Computed values

| formula | symmetry | case | observed | functional | remark | result |
|---|---|---|---|---|---|---|
| KBiO2 | C2/c, No. 15 | - | volume 18.92 Å³/atom (diffraction) | r²SCAN | - | volume 19.1 Å³ per atom |
| Zr6RuO | P-1, No. 2 | (1-11) surface plane | - | r²SCAN | - | work function Φ 3.09 eV |
| Sr3CaV12O32 | C2/m, No. 12 | - | - | r²SCAN+U | the magnetic order is undecided | maximum atomic magnetic moment μ_max 0.77 Bohr magnetons; net magnetization 0.07 T; energy change from FM to the most stable non-FM ordering 0.0 meV per magnetic atom |
| Mg2HgTe3 | P3m1 | - | - | r²SCAN+rVV10 | - | mass density 5.17 g/cm^3; energy relative to competing phases 8 meV per atom; cohesive energy 2.70 eV/atom |
| Zr6Pb2O | P4/mnc | (110) surface | - | r²SCAN | - | γ_surf 1.46 J/m2 |
| LiBaN | Pnma, No. 62 | - | - | r²SCAN | - | formation energy per atom -0.52 eV/atom |
| Ca4Bi2O9 | P-3c1, No. 165 | - | - | HSE06 | - | calculated energy band gap 3.14 eV |
| praseodymium indate | P63cm, No. 185 | - | - | r²SCAN | - | formation energy per atom -2.74 eV/atom |